Computed values

1. Be2CoO3 in Cmc21, double counting: following, kelvin: 600: PBEsol+DMFT at 600 K, paramagnetic E_g (DMFT, paramagnetic) 5.1 eV, largest long-lived local moment along one axis in paramagnetic DMFT 2.9 μB, largest DMFT instantaneous local moment m_inst along the spin quantisation axis 2.89 μB
2. TlSmS2 in R-3m: HSE (remark: 4f levels left out) calculated lowest direct bandgap 2.94 eV
3. TlAuS2 in C2/c: HSE calculated energy band gap 1.33 eV
4. Li2FeGaO4 in I-42m: r²SCAN largest atom-resolved magnetic moment 3.69 μB, μ_0M 0.00 T, energy change from FM to the most stable non-FM ordering -14 meV per magnetic atom
5. MnThN3 in Pm-3m: r²SCAN ρ_calc 9.83 g cm⁻³, cohesive energy (E_coh) 5.63 eV/atom, N(E_F) 0.695 per eV per atom
6. Rb2NiFeO4 in P2221: r2SCAN+U formation energy per atom -1.48 eV/atom
7. Li4Ru5Ge3 in P3m1: r²SCAN formation energy per atom -0.17 eV/atom
8. cubic BaF2: r²SCAN formation energy per atom -4.18 eV/atom; vs measured: formation enthalpy = -1207.1 kJ/mol (298 K)
9. CrNbO4 in Imma: r2SCAN+U ρ_calc 5.42 g cm⁻³, formation energy ΔE_cp relative to the most competing phases 18 meV atom⁻¹
10. Pd2Sn3Sb in R3m: r²SCAN incompressibility 90 GPa
11. TiSi2S4Cl3 in Imma: r2SCAN+rVV10 magnetization M 0.00 μB/atom
12. BaMg2FeTe4Br in I4/mcm: GGA-PBE magnetization M 0.00 μB/atom
13. MgZrF6 in Pn-3: r²SCAN formation energy per atom -3.97 eV/atom
14. ZrSeS2 in P21/m: r2SCAN+rVV10 formation energy per atom -1.39 eV/atom
15. ScW3ReB5 in Cmcm: r²SCAN shear elastic modulus 224 GPa, elastic modulus (E) 543 GPa
16. BiNbO4 in Cmc21: HSE calculated lowest direct bandgap 3.92 eV; vs measured: BiNbO4 (P-1): optical gap = 3.36 eV (at an unstated temperature, by diffuse reflectance, on a polycrystal)
17. Mn2IrPd in P4/mmm: GGA-PBE formation energy per atom -0.26 eV/atom
18. ordered ZnTe0.5S0.5 in P-4m2: r2SCAN+rVV10 cell volume per atom 23.5 Å3/atom
19. HgS in Cmcm: r2SCAN+rVV10 formation energy per atom -0.19 eV/atom; vs measured: HgS (α (cinnabar), P3121): formation enthalpy = -58.2 kJ/mol (298 K)
20. Na2MgH4 in Pbam: r²SCAN magnetization M 0.00 μB/atom
21. Mg2Te in I-4m2: r2SCAN+rVV10 calculated energy band gap 0.75 eV
22. cryolite-type Na3ScCl6: r²SCAN ρ_calc 2.31 g cm⁻³, formation energy ΔE_cp relative to the most competing phases -2 meV atom⁻¹, cohesive energy (E_coh) 3.75 eV/atom
23. SO3 in P31: r2SCAN+rVV10 cell volume per atom 12.8 Å3/atom; vs measured: SO3 (Pna21): volume = 14.49 Å³/atom (diffraction)
24. RbBeB3O6 in R3: r2SCAN+rVV10 formation energy per atom -2.62 eV/atom
25. ScCuGe in R3m, nonmagnetic calculation: r²SCAN cell volume per atom 16.8 Å3/atom
26. LiTaF6 in R-3: r2SCAN0 magnetization M 0.00 μB/atom
27. Na3Mn4O8 in C2/m: GGA-PBE ρ_calc 4.14 g cm⁻³, formation energy ΔE_cp relative to the most competing phases 52 meV atom⁻¹, cohesive energy (E_coh) 4.60 eV/atom
28. LaAuSn in P63mc: r²SCAN ρ_calc 9.53 g cm⁻³, cohesive energy (E_coh) 4.49 eV/atom, N(E_F) 0.11 per eV per atom
29. PbFe2O4 in R3: r2SCAN+U magnetization M 0.00 μB/atom
30. Ra2ThO4 in P21/c: HSE formation energy per atom -3.07 eV/atom
31. AgScP2Se6 in P-31c: r2SCAN+rVV10 ρ_calc 4.71 g cm⁻³, formation energy ΔE_cp relative to the most competing phases -55 meV atom⁻¹, cohesive energy (E_coh) 3.70 eV/atom
32. SnIr2S3 in P21: HSE calculated energy band gap 0.00 eV